Calculated properties

According to GGA-PBEsol, Sb2Ga3P5 (R3m) has a cell volume per atom of 23.1 Å³ per atom. At the CHGNet 0.3.0+D3(BJ) (machine-learned potential) level, W3MoS8 (P-6m2) ((0001) in-plane biaxial strain of +0.75%) shows a cell volume per atom of 17.8 Å³ per atom. In the lab, LaB6 (Pm-3m) shows a volume of 10.26 Å³/atom (diffraction). At the r²SCAN level, LaB6 (Pm-3m) shows a cell volume per atom of 10.2 Å³ per atom. At the GFN1-xTB (tight binding) level, GaAlP2 (P3m1) (P3m1 ordering, 50% unlike pairs) shows a cell volume per atom of 21.9 Å³ per atom. According to PW91, Ba2AsTaO6 (Fm-3m) has a cell volume per atom of 14.7 Å³ per atom. When Mo (Im-3m) is measured, the volume is 15.58 Å³/atom (diffraction). At the GGA-PBE level, bcc Mo shows a cell volume per atom of 15.7 Å³ per atom. At the r2SCAN+D4 level, CdHgS2 (R3m) (+1% uniaxial strain along [11-20]) shows a cell volume per atom of 25.5 Å³ per atom. At the rev-vdW-DF2 level, ZrMoS4 (P-6m2) shows a cell volume per atom of 19.9 Å³ per atom. According to GGA-PBEsol, Ti2WPdSi4 (Pm) has a cell volume per atom of 14.4 Å³ per atom. According to LDA, Al5Sb4Bi (R3m) has a cell volume per atom of 28.8 Å³ per atom. According to SevenNet-0 (machine-learned potential), HfSi3O8 (R3m) has a cell volume per atom of 20.1 Å³ per atom. According to GGA-PBE, Mg2CdZnTe4 (P1) has a cell volume per atom of 33.6 Å³ per atom. At the PBE+D3(BJ) level, SnNbS2Se2 (P-6m2) (at p = 1.5 GPa) shows a cell volume per atom of 20.5 Å³ per atom. Experimentally, MoCo3 (P63/mmc) has a volume of 11.69 Å³/atom (diffraction). According to GGA-PBEsol, MoCo3 (Pm-3m) has a cell volume per atom of 11.1 Å³ per atom. According to GGA-PBE, VNb5N6 (P-6m2) ((11-20) in-plane biaxial strain of -1%) has a cell volume per atom of 10.3 Å³ per atom. According to MACE-MPA-0 (machine-learned potential), Hf2MoSi6 (I4/mmm) has a cell volume per atom of 14.9 Å³ per atom. At the GGA-PBEsol level, stannite Cu2CdSiTe4 shows a cell volume per atom of 27.4 Å³ per atom. In experiments on C (P63/mmc), the volume is 8.82 Å³/atom (diffraction). According to LDA, hexagonal graphite (C) has a cell volume per atom of 8.5 Å³ per atom. At the SCAN level, AgTe2Se (I4/mmm) (uniaxial strain ∥ [001]: -4.5%) shows a cell volume per atom of 24.9 Å³ per atom. According to r²SCAN, NaTl-type LiAl has a cell volume per atom of 16.1 Å³ per atom. At the GGA-PBE level, AgAu4Pd (P-6m2) shows a cell volume per atom of 17.8 Å³ per atom. At the MACE-MPA-0+D3(BJ) (machine-learned potential) level, ScSbSe2Te (R3m) shows a cell volume per atom of 26.2 Å³ per atom. At the GFN1-xTB (tight binding) level, In4PAs3 (Pmm2) shows a cell volume per atom of 27.7 Å³ per atom. At the SevenNet-0 (machine-learned potential) level, Sn2GeSi3N8 (Pm) shows a cell volume per atom of 13.0 Å³ per atom.